Relaxed structures from a DFT study of Be on Mo's site in MoS2 (R3m)

They can include metastable forms and reference structures, such as a clean host or a free molecule. Learned potentials proposed many of the starting structures, and made any amorphous part.

A periodic cell (BeMo15S32, charge -4), relaxed in r2SCAN+rVV10 with forces of up to 0.13 eV/Å left:
48
Lattice="6.3508 -3.6667 -6.1949 0 7.3333 -6.1949 6.3508 3.6667 6.1949" pbc="T T T"
S 7.926 0.95 -7.778
S 4.786 6.398 -7.768
S 6.351 3.668 -7.745
S 9.515 3.691 -7.709
S 7.952 6.401 -7.701
S 11.278 6.506 -7.434
Mo 3.204 1.847 -6.198
Mo 6.337 1.827 -6.203
Mo 9.478 1.837 -6.183
Mo 4.754 4.573 -6.2
Mo 7.911 4.567 -6.156
Mo 6.332 7.296 -6.176
Mo 11.057 4.536 -6.088
Mo 9.46 7.312 -6.085
S 6.329 -1.929 -4.785
S 1.44 6.466 -4.823
S 4.769 0.922 -4.625
S 7.903 0.893 -4.636
S 6.315 3.648 -4.632
S 9.459 3.618 -4.579
S 3.181 3.668 -4.63
S 4.727 6.402 -4.638
S 7.872 6.387 -4.576
S 10.965 6.327 -4.475
S 3.179 1.832 -1.569
S 12.688 1.878 -1.597
S 11.108 4.598 -1.58
S 9.541 7.313 -1.577
S 7.975 10.045 -1.607
S 6.356 1.814 -1.527
S 9.517 1.775 -1.503
S 4.749 4.596 -1.533
S 7.934 4.58 -1.527
S 6.296 7.358 -1.507
Be 0.33 0.172 -0.292
Mo 3.212 -0.011 -0.038
Mo 4.75 2.745 -0.001
Mo 7.94 2.74 0.025
Mo 1.597 2.789 -0.038
Mo 11.081 2.799 -0.008
Mo 6.341 5.507 0.022
Mo 7.968 8.197 -0.018
S 3.147 1.815 1.524
S 6.331 1.822 1.559
S 9.542 1.847 1.577
S 4.74 4.576 1.558
S 7.947 4.589 1.561
S 6.374 7.343 1.573

A periodic cell (BeMo15S32, atomic moments summing to 1.6 μB), relaxed in r2SCAN+rVV10 with forces of up to 0.21 eV/Å left:
48
Lattice="6.3508 -3.6667 -6.1949 0 7.3333 -6.1949 6.3508 3.6667 6.1949" pbc="T T T"
Be 6.356 3.653 -11.185
S 6.352 3.674 -7.774
S 6.35 -1.804 -7.673
S 1.571 6.412 -7.659
S 11.133 6.414 -7.662
Mo 4.772 -0.872 -6.221
Mo 7.929 -0.873 -6.224
Mo 6.352 1.853 -6.214
Mo 1.617 4.561 -6.202
Mo 4.769 4.583 -6.216
Mo 7.935 4.584 -6.216
Mo 11.089 4.563 -6.203
Mo 3.208 7.311 -6.219
Mo 9.496 7.313 -6.217
S 7.947 0.949 -4.659
S 4.758 0.95 -4.657
S 3.198 3.647 -4.652
S 9.507 3.648 -4.653
S 6.352 3.678 -4.656
S 4.786 6.413 -4.656
S 7.918 6.413 -4.655
S 6.352 -1.694 -4.574
S 1.709 6.344 -4.544
S 10.998 6.345 -4.544
S 4.773 -0.923 -1.58
S 7.933 -0.922 -1.579
S 3.149 1.819 -1.578
S 6.352 1.829 -1.586
S 9.553 1.821 -1.576
S 1.59 4.616 -1.579
S 4.766 4.58 -1.581
S 7.938 4.58 -1.58
S 11.113 4.615 -1.578
S 3.174 7.33 -1.574
S 6.352 7.347 -1.562
S 9.531 7.328 -1.574
Mo 6.352 0.003 -0.027
Mo 4.755 2.74 -0.031
Mo 7.947 2.741 -0.03
Mo 3.181 5.502 -0.021
Mo 6.352 5.496 -0.022
Mo 9.523 5.501 -0.02
S 3.165 1.83 1.515
S 6.351 1.835 1.524
S 9.537 1.831 1.518
S 4.768 4.569 1.532
S 7.935 4.57 1.533
S 6.352 7.324 1.536

A periodic cell (BeMo15S32, charge +1, atomic moments summing to 0.9 μB), relaxed in r2SCAN+rVV10 with forces of up to 0.24 eV/Å left:
48
Lattice="6.3508 -3.6667 -6.1949 0 7.3333 -6.1949 6.3508 3.6667 6.1949" pbc="T T T"
Be 6.608 3.533 -11.606
S 6.359 -1.667 -7.855
S 6.322 3.698 -7.774
S 3.127 3.722 -7.719
S 4.698 6.415 -7.738
S 1.292 6.587 -7.347
Mo 7.916 -0.852 -6.265
Mo 6.348 1.863 -6.234
Mo 4.757 4.592 -6.182
Mo 7.929 4.585 -6.232
Mo 1.585 4.554 -6.091
Mo 3.2 7.29 -6.11
S 6.36 -1.8 -4.73
S 4.768 0.904 -4.7
S 7.942 0.946 -4.685
S 6.366 3.672 -4.655
S 9.516 3.667 -4.669
S 7.964 6.427 -4.698
S 11.129 6.41 -4.701
S 3.209 3.61 -4.609
S 4.825 6.412 -4.607
S 1.775 6.303 -4.379
S 9.544 1.832 -1.657
S 7.872 -0.934 -1.614
S 6.329 1.825 -1.603
S 1.599 4.639 -1.594
S 4.772 4.57 -1.583
S 7.935 4.591 -1.597
S 11.097 4.68 -1.618
S 3.179 7.333 -1.586
S 3.134 1.786 -1.546
S 6.373 7.352 -1.543
Mo 9.517 -0.059 -0.137
Mo 7.951 2.733 -0.073
Mo 11.144 2.808 -0.136
Mo 6.333 0.011 -0.028
Mo 4.759 2.734 -0.027
Mo 3.189 5.507 -0.034
Mo 6.357 5.486 -0.018
Mo 9.515 5.503 -0.023
Mo 4.754 8.222 -0.029
S 9.588 1.804 1.416
S 6.378 1.841 1.517
S 3.149 1.854 1.539
S 7.947 4.538 1.522
S 4.766 4.563 1.53
S 6.318 7.289 1.571
S 4.711 2.728 4.588

A periodic cell (BeMo31S64, charge -2), relaxed in r2SCAN+rVV10 with forces of up to 0.10 eV/Å left:
96
Lattice="-12.7017 0 0 -6.3508 -11 0 -6.3508 -3.6667 12.3898" pbc="T T T"
Mo -14.28 -8.25 0.003
Mo -12.696 -5.507 0.003
Mo -3.191 -5.488 -0.001
Mo -7.954 -2.738 0.025
Mo -15.871 -10.967 0.109
Mo -11.138 -2.77 0.109
Be -18.83 -11.134 0.781
S -12.663 -9.164 1.537
S -9.442 -9.213 1.452
S -6.318 -9.149 1.485
S -11.095 -6.448 1.537
S -7.929 -6.422 1.522
S -4.749 -0.917 1.522
S -1.579 -0.949 1.483
S -15.871 -9.117 1.578
S -14.287 -6.417 1.55
S -4.771 -6.384 1.556
S -12.741 -3.696 1.578
S -9.508 -3.699 1.59
S -6.356 -3.659 1.56
S -3.204 -3.671 1.555
S -7.899 -0.912 1.59
S -10.963 -1.003 1.836
S -19.056 -10.996 4.641
S -15.869 -10.992 4.648
S -12.701 -10.995 4.645
S -9.527 -10.996 4.641
S -17.468 -8.246 4.639
S -14.29 -8.247 4.642
S -11.112 -8.249 4.643
S -7.941 -8.247 4.641
S -15.88 -5.496 4.638
S -12.702 -5.498 4.643
S -9.529 -5.5 4.645
S -6.358 -5.497 4.641
S -11.115 -2.757 4.648
S -14.292 -2.746 4.639
S -7.941 -2.747 4.645
S -4.767 -2.742 4.641
Mo -19.054 -12.832 6.195
Mo -15.879 -12.83 6.198
Mo -12.704 -12.828 6.201
Mo -9.528 -12.83 6.197
Mo -17.465 -10.079 6.195
Mo -14.287 -10.077 6.203
Mo -11.114 -10.081 6.2
Mo -7.94 -10.08 6.198
Mo -15.88 -7.328 6.195
Mo -12.703 -7.33 6.197
Mo -9.527 -7.331 6.2
Mo -6.352 -7.33 6.196
Mo -14.293 -4.58 6.196
Mo -11.116 -4.585 6.203
Mo -7.942 -4.581 6.201
Mo -4.767 -4.578 6.192
S -19.052 -10.998 7.751
S -15.878 -10.996 7.755
S -12.702 -10.996 7.758
S -9.527 -10.999 7.755
S -17.466 -8.246 7.751
S -14.294 -8.241 7.753
S -11.117 -8.246 7.753
S -7.937 -8.247 7.755
S -15.886 -5.493 7.753
S -12.71 -5.497 7.754
S -9.528 -5.498 7.759
S -6.351 -5.495 7.755
S -14.291 -2.747 7.751
S -11.116 -2.748 7.755
S -7.939 -2.747 7.757
S -4.765 -2.749 7.755
S -15.834 -12.855 10.779
S -19.052 -12.839 10.828
S -12.663 -12.691 10.792
S -20.641 -10.082 10.842
S -17.457 -10.078 10.828
S -14.296 -10.007 10.803
S -11.104 -10.032 10.814
S -9.562 -7.364 10.814
S -12.74 -7.308 10.829
S -8.04 -4.685 10.787
S -11.179 -4.61 10.802
S -22.233 -12.862 10.863
S -19.028 -7.314 10.862
S -15.933 -7.27 10.881
S -14.37 -4.563 10.881
S -17.871 -4.349 11.354
Mo -14.231 -11.865 12.297
Mo -9.537 -3.738 12.295
Mo -17.431 -11.934 12.352
Mo -11.079 -11.845 12.362
Mo -15.875 -9.153 12.387
Mo -12.704 -9.135 12.376
Mo -7.979 -6.48 12.362
Mo -11.139 -6.425 12.375
Mo -12.71 -3.671 12.387

A periodic cell (BeMo31S64, atomic moments summing to 1.7 μB), relaxed in r2SCAN+rVV10:
96
Lattice="-12.7017 0 0 -6.3508 -11 0 -6.3508 -3.6667 12.3898" pbc="T T T"
Mo -14.284 -8.25 0
Mo -12.697 -5.504 0
Mo -7.951 -2.741 0.027
Mo -15.863 -10.995 0.109
Mo -11.109 -2.765 0.109
Be -18.812 -11.14 0.787
S -9.454 -9.207 1.442
S -12.669 -9.158 1.54
S -6.327 -9.16 1.491
S -11.104 -6.448 1.54
S -7.931 -6.43 1.518
S -4.769 -6.389 1.546
S -3.201 -3.673 1.546
S -4.745 -0.914 1.517
S -1.578 -0.939 1.491
S -15.88 -9.126 1.573
S -14.287 -6.418 1.551
S -12.737 -3.685 1.574
S -9.498 -3.71 1.598
S -6.349 -3.665 1.558
S -7.886 -0.917 1.597
S -10.946 -1.014 1.83
S -17.469 -8.247 4.649
S -15.881 -5.496 4.647
S -6.359 -5.498 4.649
S -14.293 -2.746 4.65
S -4.767 -2.742 4.648
S -19.056 -10.997 4.654
S -15.87 -10.992 4.658
S -12.701 -10.994 4.653
S -9.528 -10.995 4.652
S -14.291 -8.247 4.652
S -11.112 -8.25 4.654
S -7.943 -8.249 4.652
S -12.704 -5.498 4.652
S -9.53 -5.502 4.654
S -11.117 -2.759 4.659
S -7.942 -2.747 4.652
Mo -19.055 -12.834 6.206
Mo -15.88 -12.83 6.206
Mo -12.705 -12.828 6.207
Mo -9.529 -12.831 6.205
Mo -20.642 -10.081 6.208
Mo -17.465 -10.079 6.205
Mo -14.288 -10.078 6.211
Mo -11.115 -10.082 6.21
Mo -15.881 -7.328 6.203
Mo -12.704 -7.331 6.205
Mo -9.527 -7.332 6.21
Mo -6.354 -7.33 6.205
Mo -14.295 -4.581 6.204
Mo -11.117 -4.586 6.212
Mo -7.944 -4.58 6.207
Mo -4.769 -4.578 6.199
S -19.052 -10.998 7.758
S -15.878 -10.996 7.761
S -12.703 -10.998 7.764
S -9.527 -11 7.763
S -17.467 -8.245 7.758
S -14.296 -8.241 7.76
S -11.118 -8.246 7.761
S -7.938 -8.247 7.763
S -15.888 -5.492 7.759
S -12.711 -5.497 7.76
S -9.527 -5.497 7.765
S -6.352 -5.495 7.759
S -14.293 -2.749 7.759
S -11.116 -2.749 7.762
S -7.941 -2.747 7.76
S -4.767 -2.75 7.759
S -19.061 -12.835 10.82
S -15.854 -12.845 10.766
S -12.693 -12.711 10.778
S -20.635 -10.086 10.832
S -17.466 -10.074 10.82
S -14.304 -10.005 10.798
S -11.107 -10.039 10.808
S -9.558 -7.359 10.808
S -12.738 -7.311 10.828
S -11.187 -4.607 10.798
S -8.037 -4.649 10.777
S -22.243 -12.867 10.865
S -19.03 -7.303 10.865
S -15.923 -7.276 10.877
S -14.361 -4.571 10.878
S -17.808 -4.386 11.273
Mo -17.441 -11.929 12.348
Mo -14.244 -11.866 12.282
Mo -9.544 -3.729 12.281
Mo -19.063 -14.66 12.386
Mo -11.105 -11.853 12.357
Mo -15.886 -9.158 12.386
Mo -9.528 -9.164 12.38
Mo -12.706 -9.143 12.371
Mo -7.987 -6.456 12.358
Mo -11.135 -6.423 12.371

A periodic cell (BeMo31S64, charge -1, atomic moments summing to 0.9 μB), relaxed in r2SCAN+rVV10:
96
Lattice="-12.7017 0 0 -6.3508 -11 0 -6.3508 -3.6667 12.3898" pbc="T T T"
Mo -14.288 -8.253 -0.001
Mo -12.699 -5.508 0.001
Mo -7.952 -2.739 0.023
Mo -15.87 -11.009 0.102
Mo -11.15 -2.772 0.108
Be -18.821 -11.125 0.772
S -9.446 -9.204 1.443
S -12.673 -9.161 1.538
S -6.326 -9.14 1.48
S -11.102 -6.452 1.537
S -14.293 -6.421 1.549
S -7.933 -6.421 1.517
S -4.772 -6.378 1.546
S -3.195 -3.665 1.548
S -4.751 -0.915 1.522
S -1.574 -0.929 1.489
S -15.893 -9.129 1.563
S -12.744 -3.703 1.585
S -9.513 -3.701 1.589
S -6.353 -3.661 1.558
S -7.892 -0.92 1.592
S -10.963 -1.005 1.822
S -19.055 -10.993 4.645
S -12.701 -10.99 4.646
S -9.527 -10.992 4.644
S -17.468 -8.243 4.642
S -14.29 -8.243 4.644
S -11.111 -8.245 4.645
S -7.941 -8.244 4.645
S -15.88 -5.492 4.64
S -12.702 -5.495 4.645
S -9.528 -5.497 4.647
S -6.357 -5.494 4.643
S -14.292 -2.742 4.642
S -7.941 -2.743 4.646
S -4.766 -2.738 4.642
S -15.869 -10.989 4.65
S -11.115 -2.755 4.651
Mo -19.053 -12.829 6.198
Mo -15.879 -12.827 6.199
Mo -12.704 -12.824 6.201
Mo -9.528 -12.827 6.198
Mo -17.464 -10.076 6.197
Mo -14.287 -10.074 6.203
Mo -11.114 -10.077 6.202
Mo -7.939 -10.077 6.201
Mo -15.88 -7.324 6.197
Mo -12.703 -7.327 6.198
Mo -9.526 -7.327 6.203
Mo -6.352 -7.326 6.199
Mo -14.293 -4.577 6.197
Mo -11.116 -4.582 6.205
Mo -7.942 -4.577 6.202
Mo -4.768 -4.574 6.194
S -19.051 -10.995 7.752
S -15.877 -10.992 7.755
S -12.702 -10.992 7.757
S -9.527 -10.996 7.757
S -17.465 -8.243 7.752
S -14.294 -8.238 7.753
S -11.117 -8.242 7.754
S -7.937 -8.244 7.757
S -15.886 -5.489 7.754
S -12.71 -5.494 7.754
S -9.526 -5.494 7.76
S -6.35 -5.492 7.755
S -14.292 -2.744 7.753
S -11.116 -2.745 7.756
S -7.939 -2.743 7.756
S -4.766 -2.745 7.754
S -19.063 -12.837 10.821
S -15.846 -12.849 10.772
S -12.689 -12.669 10.762
S -20.641 -10.087 10.836
S -17.464 -10.079 10.824
S -14.306 -9.994 10.796
S -11.107 -10.021 10.806
S -12.737 -7.305 10.826
S -9.548 -7.35 10.815
S -11.182 -4.607 10.799
S -8.017 -4.644 10.804
S -22.25 -12.867 10.864
S -19.032 -7.318 10.856
S -15.937 -7.271 10.882
S -14.361 -4.572 10.872
S -17.803 -4.375 11.282
Mo -17.443 -11.935 12.349
Mo -14.247 -11.854 12.28
Mo -9.539 -3.74 12.293
Mo -19.065 -14.663 12.385
Mo -11.105 -11.831 12.35
Mo -15.885 -9.153 12.386
Mo -9.533 -9.154 12.382
Mo -12.707 -9.133 12.369
Mo -20.66 -6.467 12.365
Mo -11.136 -6.42 12.373

A periodic cell (BeMo31S64, charge +1, atomic moments summing to 0.8 μB), relaxed in r2SCAN+rVV10:
96
Lattice="-12.7017 0 0 -6.3508 -11 0 -6.3508 -3.6667 12.3898" pbc="T T T"
Mo -14.298 -2.766 0.028
Mo -11.104 -2.769 0.029
Mo -7.933 -2.749 -0.001
Mo -4.768 -2.749 -0.001
Be -19.051 -11.016 1.345
S -15.91 -9.17 1.51
S -12.703 -9.159 1.544
S -9.496 -9.169 1.512
S -14.291 -6.434 1.546
S -11.114 -6.433 1.546
S -7.944 -6.386 1.541
S -4.759 -6.386 1.538
S -7.918 -0.916 1.548
S -4.783 -0.915 1.548
S -6.352 -9.023 1.63
S -12.701 -3.689 1.567
S -9.506 -3.688 1.562
S -6.351 -3.66 1.559
S -3.194 -3.686 1.56
S -10.987 -0.992 1.702
S -1.712 -0.989 1.701
S -19.053 -10.989 4.677
S -15.87 -10.985 4.676
S -12.702 -10.986 4.676
S -9.534 -10.985 4.677
S -17.46 -8.236 4.675
S -14.29 -8.24 4.678
S -11.114 -8.24 4.679
S -7.945 -8.236 4.675
S -15.876 -5.491 4.675
S -12.702 -5.491 4.678
S -9.529 -5.492 4.676
S -6.352 -5.491 4.67
S -14.291 -2.747 4.676
S -11.114 -2.747 4.676
S -7.94 -2.738 4.671
S -4.764 -2.738 4.671
Mo -22.229 -12.823 6.226
Mo -19.053 -12.827 6.226
Mo -15.877 -12.823 6.226
Mo -12.702 -12.822 6.227
Mo -17.462 -10.071 6.226
Mo -14.288 -10.072 6.234
Mo -11.116 -10.072 6.234
Mo -7.943 -10.071 6.226
Mo -19.053 -7.323 6.225
Mo -15.877 -7.32 6.233
Mo -12.702 -7.322 6.231
Mo -9.527 -7.321 6.234
Mo -17.466 -4.572 6.225
Mo -14.291 -4.574 6.233
Mo -11.113 -4.575 6.233
Mo -7.939 -4.572 6.225
S -19.053 -10.99 7.774
S -15.878 -10.991 7.782
S -12.702 -10.995 7.787
S -9.526 -10.991 7.782
S -17.467 -8.239 7.781
S -14.291 -8.238 7.784
S -11.114 -8.238 7.785
S -7.937 -8.24 7.782
S -15.884 -5.484 7.787
S -12.702 -5.488 7.784
S -9.52 -5.484 7.788
S -6.351 -5.488 7.778
S -14.291 -2.739 7.781
S -11.114 -2.739 7.781
S -7.938 -2.74 7.779
S -4.765 -2.74 7.779
S -22.26 -12.845 10.822
S -19.053 -12.832 10.815
S -15.847 -12.843 10.823
S -20.637 -10.085 10.823
S -17.469 -10.085 10.823
S -14.297 -10.037 10.815
S -11.107 -10.034 10.815
S -15.887 -7.321 10.839
S -12.702 -7.316 10.824
S -9.516 -7.32 10.84
S -14.282 -4.59 10.831
S -11.12 -4.588 10.831
S -12.701 -12.762 10.857
S -19.052 -7.314 10.854
S -17.534 -4.536 10.977
S -7.868 -4.532 10.979
Mo -11.132 -11.858 12.35
Mo -19.053 -14.651 12.381
Mo -20.649 -11.926 12.371
Mo -17.457 -11.926 12.371
Mo -14.275 -11.857 12.353
Mo -22.218 -9.163 12.381
Mo -19.053 -9.17 12.387
Mo -15.886 -9.163 12.381
Mo -12.702 -9.14 12.377
Mo -15.871 -3.709 12.373
Mo -9.532 -3.707 12.374

A periodic cell (BeMo31S64, charge -4), relaxed in r2SCAN+rVV10 with forces of up to 0.13 eV/Å left:
96
Lattice="-12.7017 0 0 -6.3508 -11 0 -6.3508 -3.6667 12.3898" pbc="T T T"
Mo -14.29 -8.248 0.011
Mo -12.701 -5.496 0.012
Mo -9.506 -5.478 0.006
Mo -3.199 -5.483 0.005
Mo -7.942 -2.744 0.032
Mo -6.356 -0.024 0.006
Mo -15.83 -10.997 0.102
Mo -11.09 -2.786 0.103
Be -18.807 -11.162 0.624
S -12.684 -9.168 1.546
S -9.487 -9.184 1.498
S -6.334 -9.218 1.451
S -11.1 -6.426 1.546
S -7.927 -6.427 1.542
S -4.747 -0.916 1.544
S -1.539 -0.904 1.466
S -15.89 -9.126 1.569
S -14.295 -6.41 1.557
S -4.775 -6.4 1.558
S -12.74 -3.673 1.572
S -9.489 -3.702 1.609
S -6.344 -3.667 1.563
S -3.193 -3.661 1.56
S -7.887 -0.925 1.609
S -10.982 -0.989 1.783
S -19.046 -10.999 4.628
S -15.863 -10.996 4.644
S -12.694 -10.999 4.639
S -9.518 -10.998 4.637
S -11.105 -8.25 4.637
S -17.461 -8.249 4.634
S -14.282 -8.249 4.638
S -7.931 -8.25 4.636
S -15.873 -5.497 4.637
S -12.694 -5.499 4.638
S -9.519 -5.5 4.639
S -6.348 -5.498 4.638
S -11.106 -2.757 4.644
S -14.284 -2.747 4.635
S -7.932 -2.749 4.643
S -4.759 -2.746 4.638
Mo -22.222 -12.832 6.194
Mo -19.046 -12.83 6.191
Mo -12.695 -12.83 6.2
Mo -20.629 -10.085 6.193
Mo -17.461 -10.083 6.191
Mo -14.276 -10.08 6.199
Mo -11.11 -10.084 6.195
Mo -19.047 -7.332 6.194
Mo -15.873 -7.331 6.193
Mo -12.695 -7.332 6.194
Mo -9.519 -7.33 6.195
Mo -14.285 -4.581 6.193
Mo -11.105 -4.589 6.2
Mo -7.933 -4.584 6.2
Mo -4.761 -4.58 6.194
Mo -9.518 -1.833 6.196
S -17.459 -8.249 7.749
S -14.283 -2.748 7.749
S -19.044 -11 7.752
S -15.87 -10.997 7.752
S -12.693 -11 7.76
S -9.519 -11 7.752
S -14.285 -8.244 7.753
S -11.109 -8.248 7.751
S -7.931 -8.249 7.752
S -15.877 -5.495 7.752
S -12.7 -5.5 7.753
S -9.517 -5.5 7.76
S -6.345 -5.498 7.758
S -11.109 -2.75 7.753
S -7.931 -2.75 7.76
S -4.757 -2.749 7.758
S -19.059 -12.84 10.844
S -15.865 -12.838 10.81
S -12.689 -12.739 10.786
S -20.644 -10.077 10.85
S -17.459 -10.069 10.844
S -14.294 -10.032 10.808
S -11.113 -10.046 10.818
S -12.726 -7.315 10.842
S -9.553 -7.346 10.82
S -11.155 -4.598 10.809
S -8.002 -4.631 10.798
S -22.232 -12.869 10.874
S -19.021 -7.306 10.876
S -15.902 -7.283 10.867
S -14.341 -4.581 10.866
S -17.749 -4.415 11.234
Mo -14.29 -11.871 12.327
Mo -9.563 -3.683 12.332
Mo -17.451 -11.921 12.375
Mo -11.092 -11.855 12.361
Mo -12.703 -9.149 12.382
Mo -7.976 -6.461 12.366
Mo -11.125 -6.417 12.383

A periodic cell (BeMo31S64, charge -3, atomic moments summing to 0.8 μB), relaxed in r2SCAN+rVV10 with forces of up to 0.15 eV/Å left:
96
Lattice="-12.7017 0 0 -6.3508 -11 0 -6.3508 -3.6667 12.3898" pbc="T T T"
Mo -14.28 -8.248 0.006
Mo -12.696 -5.505 0.007
Mo -9.516 -5.48 0
Mo -3.193 -5.486 0.001
Mo -7.949 -2.74 0.029
Mo -6.359 -0.013 0.001
Mo -15.851 -10.978 0.103
Mo -11.117 -2.779 0.104
Be -18.82 -11.151 0.671
S -12.67 -9.166 1.541
S -9.459 -9.2 1.468
S -6.325 -9.182 1.462
S -11.096 -6.439 1.541
S -7.927 -6.42 1.533
S -4.75 -0.919 1.534
S -1.557 -0.927 1.469
S -15.877 -9.119 1.574
S -14.291 -6.413 1.554
S -4.773 -6.39 1.557
S -12.74 -3.688 1.575
S -9.501 -3.698 1.599
S -6.351 -3.662 1.562
S -3.199 -3.666 1.558
S -7.896 -0.917 1.599
S -10.981 -0.99 1.801
S -19.055 -10.994 4.634
S -15.87 -10.993 4.645
S -12.699 -10.996 4.641
S -9.525 -10.996 4.636
S -17.465 -8.246 4.635
S -14.288 -8.247 4.639
S -11.11 -8.248 4.639
S -7.938 -8.247 4.636
S -15.876 -5.496 4.635
S -12.7 -5.497 4.639
S -9.525 -5.498 4.642
S -6.352 -5.497 4.638
S -11.113 -2.754 4.646
S -14.289 -2.745 4.636
S -7.937 -2.747 4.645
S -4.763 -2.744 4.638
Mo -19.052 -12.827 6.192
Mo -15.874 -12.831 6.196
Mo -12.697 -12.829 6.2
Mo -9.525 -12.828 6.194
Mo -17.466 -10.08 6.192
Mo -14.284 -10.078 6.199
Mo -11.113 -10.08 6.197
Mo -7.939 -10.079 6.195
Mo -15.879 -7.328 6.193
Mo -12.701 -7.33 6.194
Mo -9.525 -7.331 6.197
Mo -6.351 -7.331 6.194
Mo -14.291 -4.579 6.193
Mo -11.112 -4.585 6.199
Mo -7.937 -4.583 6.2
Mo -4.763 -4.579 6.191
S -17.463 -8.246 7.749
S -14.289 -2.747 7.749
S -19.052 -10.996 7.751
S -15.876 -10.995 7.751
S -12.699 -10.997 7.757
S -9.525 -10.999 7.754
S -14.291 -8.241 7.751
S -11.115 -8.245 7.751
S -7.935 -8.245 7.754
S -15.882 -5.493 7.752
S -12.706 -5.497 7.751
S -9.524 -5.498 7.757
S -6.346 -5.496 7.755
S -4.761 -2.75 7.755
S -11.115 -2.747 7.752
S -7.935 -2.748 7.756
S -19.054 -12.84 10.834
S -15.844 -12.848 10.792
S -12.678 -12.714 10.789
S -20.642 -10.079 10.845
S -17.457 -10.073 10.834
S -14.294 -10.011 10.801
S -11.109 -10.038 10.815
S -9.557 -7.354 10.816
S -12.733 -7.31 10.835
S -8.023 -4.657 10.791
S -11.172 -4.608 10.802
S -22.227 -12.863 10.867
S -19.023 -7.315 10.868
S -15.918 -7.275 10.872
S -14.356 -4.572 10.872
S -17.798 -4.388 11.266
Mo -14.254 -11.858 12.308
Mo -9.555 -3.719 12.31
Mo -17.439 -11.927 12.361
Mo -11.077 -11.848 12.363
Mo -12.704 -9.141 12.378
Mo -7.974 -6.479 12.366
Mo -11.133 -6.421 12.378

A periodic cell (BeMo31S64, charge -2), relaxed in r2SCAN+rVV10:
96
Lattice="-12.7017 0 0 -6.3508 -11 0 -6.3508 -3.6667 12.3898" pbc="T T T"
Mo -9.532 -10.999 0.004
Mo -12.702 -5.519 0.005
Mo -3.18 -5.482 -0.001
Mo -14.311 -2.798 0.014
Mo -11.093 -2.8 0.02
Mo -7.943 -2.743 0.003
Mo -4.763 -2.744 0.002
Mo -9.522 -0.004 0.014
Mo -6.353 0 0.001
Be -12.693 -0.741 0.097
S -15.925 -9.166 1.539
S -12.702 -9.164 1.545
S -9.481 -9.166 1.534
S -6.355 -9.099 1.473
S -7.935 -6.372 1.549
S -4.758 -0.908 1.547
S -1.568 -0.931 1.542
S -14.3 -6.427 1.553
S -11.103 -6.428 1.551
S -4.768 -6.372 1.55
S -12.706 -3.698 1.566
S -9.51 -3.677 1.573
S -3.188 -3.675 1.567
S -6.351 -3.642 1.56
S -11.12 -0.944 1.56
S -7.939 -0.911 1.554
S -19.053 -10.99 4.63
S -15.878 -10.992 4.633
S -12.702 -10.992 4.635
S -9.526 -10.992 4.633
S -17.468 -8.239 4.631
S -14.293 -8.24 4.635
S -11.112 -8.241 4.635
S -7.936 -8.239 4.631
S -15.879 -5.489 4.636
S -12.702 -5.489 4.637
S -9.525 -5.49 4.637
S -6.352 -5.489 4.637
S -14.291 -2.741 4.635
S -11.113 -2.741 4.636
S -7.938 -2.739 4.64
S -4.765 -2.739 4.639
Mo -19.054 -12.824 6.188
Mo -15.878 -12.824 6.192
Mo -12.703 -12.821 6.195
Mo -9.528 -12.823 6.191
Mo -17.466 -10.073 6.186
Mo -14.291 -10.073 6.189
Mo -11.115 -10.073 6.189
Mo -7.939 -10.073 6.186
Mo -15.881 -7.322 6.19
Mo -12.703 -7.323 6.189
Mo -9.525 -7.322 6.191
Mo -6.352 -7.323 6.189
Mo -14.293 -4.573 6.192
Mo -11.114 -4.574 6.192
Mo -7.94 -4.574 6.193
Mo -4.765 -4.573 6.192
S -19.053 -10.99 7.742
S -15.878 -10.989 7.746
S -12.703 -10.988 7.749
S -9.527 -10.989 7.746
S -17.466 -8.241 7.745
S -14.291 -8.24 7.744
S -11.114 -8.24 7.744
S -7.939 -8.241 7.745
S -15.88 -5.489 7.75
S -12.703 -5.491 7.747
S -14.29 -2.74 7.747
S -11.115 -2.74 7.748
S -9.525 -5.49 7.75
S -6.352 -5.491 7.75
S -7.939 -2.74 7.752
S -4.765 -2.74 7.751
S -22.264 -12.847 10.845
S -19.055 -12.833 10.842
S -15.845 -12.843 10.837
S -12.704 -12.694 10.807
S -20.646 -10.089 10.839
S -17.46 -10.088 10.838
S -14.293 -10.014 10.82
S -11.109 -10.018 10.822
S -19.053 -7.351 10.85
S -15.876 -7.324 10.829
S -12.702 -7.299 10.829
S -9.527 -7.33 10.833
S -14.303 -4.576 10.848
S -11.105 -4.576 10.847
S -17.528 -4.572 10.931
S -7.889 -4.578 10.911
Mo -20.663 -11.922 12.388
Mo -17.447 -11.921 12.385
Mo -14.258 -11.84 12.362
Mo -11.151 -11.841 12.365
Mo -15.873 -9.145 12.387
Mo -12.703 -9.117 12.382

A periodic cell (BeMo15S32, charge -2), relaxed in r2SCAN+rVV10 with forces of up to 0.14 eV/Å left:
48
Lattice="6.3508 -3.6667 -6.1949 0 7.3333 -6.1949 6.3508 3.6667 6.1949" pbc="T T T"
S 4.78 0.977 -7.819
S 3.217 3.683 -7.763
S 6.38 3.683 -7.792
S 4.78 6.405 -7.745
S 1.558 6.426 -7.565
Mo 7.918 -0.868 -6.221
Mo 3.219 1.844 -6.225
Mo 6.376 1.853 -6.241
Mo 1.665 4.545 -6.155
Mo 4.819 4.572 -6.203
Mo 7.968 4.596 -6.244
Mo 3.222 7.243 -6.127
S 11.314 6.533 -4.863
S 6.331 -1.801 -4.769
S 4.796 0.932 -4.674
S 7.955 0.959 -4.672
S 6.414 3.668 -4.669
S 9.571 3.698 -4.7
S 8 6.429 -4.691
S 3.262 3.619 -4.63
S 4.864 6.387 -4.623
S 1.764 6.298 -4.543
S 7.934 -0.905 -1.606
S 6.332 1.833 -1.573
S 9.504 1.865 -1.618
S 12.691 1.923 -1.633
S 1.614 4.608 -1.597
S 4.783 4.565 -1.573
S 7.953 4.604 -1.581
S 3.206 7.337 -1.599
S 6.41 7.345 -1.571
S 3.136 1.778 -1.52
Be 12.175 0.342 -0.292
Mo 9.517 0.032 -0.086
Mo 11.086 2.822 -0.074
Mo 4.814 8.246 -0.069
Mo 6.378 0.001 -0.022
Mo 4.753 2.734 -0.006
Mo 7.938 2.764 -0.04
Mo 3.195 5.512 -0.041
Mo 6.368 5.506 -0.023
S 3.13 1.831 1.545
S 6.366 1.838 1.532
S 9.537 1.842 1.491
S 4.772 4.583 1.531
S 7.962 4.589 1.522
S 6.351 7.347 1.53
S 4.754 2.764 4.529
